First-principles data

With HSE06, we obtain for F substituting for N in rock-salt YN (space group Fm-3m) (12.5% F) a calculated widest band gap in the vicinity of the Fermi level of 0.869 eV and a calculated ε(lowest unoccupied) − ε(highest occupied) of 0.000 eV. Experiment gives undoped YN (Fm-3m) a band gap of 1.5 eV.
With r2SCAN, we obtain for the (110) surface plane of Ba4SrAu5 (space group P4/mmm) (t_film = 8.3 Å) a vacuum work function of 2.43 eV.
Calculations on the (110) surface plane of Sc4HfPd5 (space group P4/mmm) (t_film = 9.2 Å) with r2SCAN yield a vacuum work function of 3.61 eV.
Calculations on the (101) surface plane of Sc5RhGa4 (space group P4/mmm) (t_film = 12.9 Å) with r2SCAN yield a surface energy per unit area of 1.55 J/m^2.
With PBEsol, we obtain for Bi on the Ti site (Bi_Ti) in MgLu2TiO6 (space group P2_1/c) (1 out of 4) a net μ_spin per cell of 1 μ_B and a maximum atom-resolved spin moment of 0.162 μ_B.
Calculations on the (010) surface plane of Rb4Hg2O (space group C2/m) (t_film = 10.6 Å) with r2SCAN yield an electronic density of states near the Fermi level (within about 0.2 eV) of 0.527 states/eV per atom.
With PBEsol, we obtain for the (010) surface plane of SrTlO2Br (space group P2_1/m) (t_film = 6.5 Å) an E_vac − E_VBM of 5.34 eV.
With HSE03, we obtain for a 2D form of TiMo4S8Se2 (space group Cm) (1-layer) (remark: doubtful) an EA of 5.80 eV.
Calculations on B8 AlAs with revTPSS yield an electronic density of states near the Fermi level (within about 0.4 eV) of 0.203 states/eV per atom.
With rVV10, we obtain for a 2D form of TiSnPt2Se8 (space group Cm) (1-layer) an E_vac − E_VBM of 5.42 eV.
Calculations on the (10-10) surface plane of Sc6PdSi2 (space group P-62m) (t_film = 12.6 Å) with HSE06 yield a vacuum work function of 2.75 eV.
With r2SCAN, we obtain for Cu on the Mg site (Cu_Mg) (12-fold site) in Mg6ZnIn2 (space group P-62m) (1 out of 18) a unit-cell edge length a of 8.042 angstrom, a lattice parameter c of 3.374 angstrom, a ⟨d⟩ from the doped site to its 12 NNs of 3.004 angstrom and a relative change in volume per atom of -2.206 %.
Calculations on the (0001) surface of Pt2Te (space group P63/mmc) (4.3 Å film) with PBEsol yield a surface energy per unit area of 2.19 J/m^2.
With PET-OMat-S (machine-learned potential), we obtain for a neutral missing Ga atom (v_Ga) (5-fold site) in Y2AgCu4Ga3 (space group P-4m2) (30-atom simulation cell, with respect to the elemental phases) a formation energy E_f of 1.29 eV.
With r2SCAN, we obtain for the (10-10) surface plane of Ti2NSb (space group P6_3/mmc) (t_film = 13.9 Å) a mean nearest-neighbor separation of 2.256 angstrom, a film thickness (nucleus to nucleus) of 13.50 angstrom and a separation of the closest pair of atoms of 1.967 angstrom.
Calculations on a neutral Cl vacancy in Al2Te2ClI (space group Cm) (36-atom cell) with r2SCAN+D3(BJ) yield a net μ_spin per cell of 1 μ_B and a maximum atom-resolved spin moment of 0.349 μ_B.
Calculations on the (11-20) surface of Ru2Co (space group P-6m2) (5.3 Å film) with r2SCAN+rVV10 (remark: doubtful) yield a net magnetization of 1.02 μB per atom.
With r2SCAN, we obtain for Ge on the C site (Ge_C) (site 3 of 7) in Hf4Nb2TiC7 (space group Imm2) (1 out of 14) a unit-cell edge length a of 3.247 angstrom, a cell length b of 4.621 angstrom, a lattice parameter c of 22.86 angstrom, a ⟨d⟩ from the doped site to its 6 NNs of 2.482 angstrom and a relative change in volume per atom of 3.818 %.
With evGW0@r2SCAN, we obtain for a neutral missing O atom (v_O) (site 2 of 4) in Ba2YB2O6Cl (space group P2_1/m) (48-atom supercell) a calculated widest band gap in the vicinity of the Fermi level of 4.381 eV and a calculated ε(lowest unoccupied) − ε(highest occupied) of 4.381 eV.
Calculations on K2CdCl4 (space group C2/m) with r2SCAN+D3(BJ) (remark: doubtful: it relaxed to a cell whose proportions differ from the given one's by over 8%) yield a directionally averaged hole effective mass (harmonic mean) of 1.401 m₀.
With HSE06, we obtain for Ni3AgSn2Bi (space group Cm) (remark: doubtful: it includes the strain energy of another functional's geometry) a formation energy of -0.04 eV per atom.
With HSE06, we obtain for the (001) surface plane of YWN3 (space group Cmcm) (t_film = 6.0 Å) an E_vac − E_VBM of 6.90 eV.
Calculations on chalcopyrite CuAlS2 with DD-r2SCANH yield a calculated widest band gap in the vicinity of the Fermi level of 3.536 eV and a calculated ε(lowest unoccupied) − ε(highest occupied) of 3.536 eV. In the lab, it shows a band gap of 3.49 eV (300 K, optical).
Calculations on SrRh6As4 (space group P-6m2) with rev-vdW-DF2 yield an electronic density of states near the Fermi level (within about 0.4 eV) of 0.494 states/eV per atom.
With PET-OMat-S (machine-learned potential), we obtain for the (10-10) surface plane of BaPt3 (space group R-3m) (t_film = 3.9 Å) a surface energy per unit area of 1.07 J/m^2.
Calculations on As on the Se site (As_Se) (site 3 of 4) in 4Ha-TaSe2 (1 out of 24) with rVV10 yield an electronic density of states near the Fermi level (within about 0.4 eV) of 0.695 states/eV per atom.
Calculations on cubic antiperovskite Ca3GeO (space group Pm-3m) with r2SCAN yield a unit-cell edge length a of 4.716 angstrom. Measurements on it find a = 4.728 Å (diffraction).
Calculations on RbNa2H3 (space group Immm) with HSE06 yield a formation energy of -0.20 eV per atom.
With SCAN+rVV10, we obtain for PdPtF8 (space group Imm2) (remark: doubtful: the cell and its end members may not have kept one structure) an enthalpy of mixing ΔH_mix from the I41md end members PdF4 and PtF4 of -7.204 meV atom⁻¹.
With PBEsol, we obtain for a neutral Al vacancy (4-fold site) in CePtAl4Ge2 (space group R-3m) (32-atom cell) a net μ_spin per cell of 1.061 μ_B and a maximum atom-resolved spin moment of 0.277 μ_B.
With r2SCAN, we obtain for the (101) surface of UBiTe (space group P4/nmm) (7.8 Å film) an electronic density of states near the Fermi level (within about 0.2 eV) of 0.628 states/eV per atom, a spin polarisation in the vicinity of the Fermi level of 68.34 % and a maximum atom-resolved spin moment of 2.815 μ_B.
With vdW-DF2, we obtain for a neutral Te-on-Se antisite defect (Te_Se) in Cd4SSeTe2 (space group P-4m2) (32-atom simulation cell, with respect to the elemental phases) (remark: doubtful: it includes the strain energy of another functional's geometry) a formation energy E_f of 0.72 eV.